Calculated properties

| formula | space group | method | calculated band gap [eV] | lab value |
|---|---|---|---|---|
| YZrF₇ | P2₁, monoclinic | r2SCAN meta-GGA | 6.88 | - |
| Sr₃NbN₃ | Cmcm, orthorhombic | HSE06 hybrid DFT | 1.56 | - |
| Cs₂P₄O₁₁ | C2, monoclinic | DD-r2SCANH with spin-orbit coupling | 9.78 | - |
| NbBe3 | R-3m | r2SCAN meta-GGA | 0.00 | - |
| K2(AsF6)F | C2/m | r2SCAN meta-GGA | 2.72 | - |
| Zr₃Al₃C₅ | P6̄m2, hexagonal | r2SCAN meta-GGA | 0.00 | Zr3Al3C5 (P63/mmc): band gap = 0 eV (metallic, no gap) |
| beta-MnS | F-43m | r2SCANh | 3.21 | - |
| NaHg | P6₃/mmc, hexagonal | r2SCAN meta-GGA | 0.00 | - |
| Nb₃Co₂Ni₄Ga₃ | P3̄m1, trigonal | DFT (PBE) | 0.00 | - |
| ZnCo₄Fe₃O₈ | Pmm2, orthorhombic | r2SCAN meta-GGA | 0.23 | - |
| CsFe2F7 | Amm2 | r2SCAN+U | 3.94 | - |
| BeSO4 | Cc | DFT (PBE) | 6.70 | - |
| SrEuAs | I4/mmm | r2SCAN meta-GGA | 0.00 | - |
| Rb₃Mg₂HgBi₃ | Cmme, orthorhombic | HSE06 hybrid DFT | 0.75 | - |
| K4NiGe4 | I-4 | HSE06 hybrid DFT | 0.38 | - |
| Rb2Li4UO6 | P-3m1 | HSE06 hybrid DFT | 4.04 | - |
| Lu3YO6 | P21/m | HSE06 hybrid DFT | 4.27 | - |
| SnBrF | P4/nmm, tetragonal | GW (G₀W₀@r2SCAN) | 3.39 | - |
| ordered MgTe₀.₅S₀.₅ | I4̄2d, tetragonal | HSE06 hybrid DFT | 3.40 | - |
| ThAsTe | I4/mmm | r2SCAN+rVV10 | 0.00 | - |
| cubic perovskite KMgH₃ | - | HSE06 hybrid DFT | 3.61 | - |
| CsNa2Sb | P-3m1 | r2SCAN+rVV10 | 0.85 | - |
| β-Li₃TaO₄ | - | HSE06 hybrid DFT | 6.30 | smallest direct gap = 4.85 eV (diffuse reflectance) |
| SrAlPbH | R3̄m, rhombohedral | r2SCANh | 0.51 | - |
| C₂Cl₆ | C2/m, monoclinic | HSE06 hybrid DFT | 5.98 | - |
| SrSn₂As₂ | R3̄m, rhombohedral | HSE06 hybrid DFT | 0.05 | - |
| NaLiMg₃Sn₂ | Ima2, orthorhombic | r2SCAN meta-GGA | 0.00 | - |
| TiVMoB₆ | P6̄m2, hexagonal | r2SCAN meta-GGA | 0.00 | - |
| Cs₂NiSe₆ | C2/m, monoclinic | HSE06 hybrid DFT | 1.27 | - |
| tetragonal SrMoO₄ | - | HSE06 hybrid DFT | 5.25 | - |
| Cu₃SbS₄ | Pmn2₁, orthorhombic | HSE06 hybrid DFT | 0.48 | Cu3SbS4 (famatinite, I-42m): band gap = 0.74 eV (298 K) |
| K₂NiSe₂ | Immm, orthorhombic | HSE06 hybrid DFT | 1.98 | - |